{"compound": "GdB6", "space_group": "Pm-3m", "method": "HSE06", "heat of formation [eV atom⁻¹]": -0.45}
{"compound": "1T-platinum disulphide", "lab value": "formation enthalpy -26.64 kcal/mol (298 K)", "method": "vdW-DF2", "heat of formation [eV atom⁻¹]": -0.38}
{"compound": "lanthanum copper oxytelluride", "space_group": "P4/nmm, no. 129", "system": "on the r2SCAN structure", "lab value": "band gap 2.31 eV (293 K, optical absorption edge)", "method": "r2SCAN with independent particles and HSE06's gap, where absorption reaches 1 per μm", "calculated optical band gap [eV]": 2.40}
{"compound": "FeB-type YPt", "space_group": "Pnma", "method": "rev-vdW-DF2", "V/N [Å^3/atom]": 21.9}
{"compound": "orthorhombic trichromium dicarbide", "lab value": "a = 5.53 Å (oP20, on the paper's own axes)", "method": "PBEsol", "cell parameter a [Å]": 5.425, "lattice parameter b [Å]": 2.762, "unit-cell edge length c [Å]": 11.356}
{"compound": "lead(II) metasilicate", "space_group": "P2/c, no. 13", "lab value": "a = 11.195, b = 7.037 Å (single crystal, single-crystal X-ray diffraction, on the paper's own axes)", "method": "r2SCAN+D4", "cell parameter a [Å]": 11.199, "lattice parameter b [Å]": 7.034, "unit-cell edge length c [Å]": 12.956, "lattice angle β [degrees]": 119.66}
{"compound": "NiLaO2", "space_group": "P4/mmm, no. 123", "method": "r2SCAN+rVV10", "orientation-averaged shear modulus G [GPa]": 76.5, "isotropic modulus of elasticity E [GPa]": 199, "isotropic Poisson ratio ν": 0.299, "elastic stiffness coefficient c11 [GPa]": 334, "elastic stiffness coefficient c12 [GPa]": 144, "elastic stiffness coefficient c13 [GPa]": 72.9}
{"compound": "rocksalt hafnium(IV) carbide", "lab value": "bulk modulus 241 GPa (298 K)", "method": "PET-MAD, Reuss's bound at 300 K, on a structure that the potential relaxed and DFT didn't", "incompressibility [GPa]": 212}
{"compound": "otavite (CdCO3)", "space_group": "R-3c", "lab value": "bulk modulus 97 GPa (calcite structure, powder, 300 K, high-pressure energy-dispersive XRD)", "method": "r2SCAN", "incompressibility [GPa]": 104}
{"compound": "α-selenious anhydride", "lab value": "formation enthalpy -225.1 kJ/mol (tetragonal, 298 K)", "method": "optB86b-vdW", "heat of formation [eV atom⁻¹]": -0.76}
{"compound": "Ir3Ge7-type trimolybdenum heptaantimonide", "lab value": "a = 9.569 Å (cubic Ir3Ge7-type, 300 K, powder X-ray diffraction)", "method": "PBE", "cell parameter a [Å]": 9.662}
{"compound": "Pb7Bi4Se13", "space_group": "C2/m", "lab value": "band gap 0.29 eV (monoclinic)", "method": "SCAN", "calculated band-gap energy [eV]": 0.78}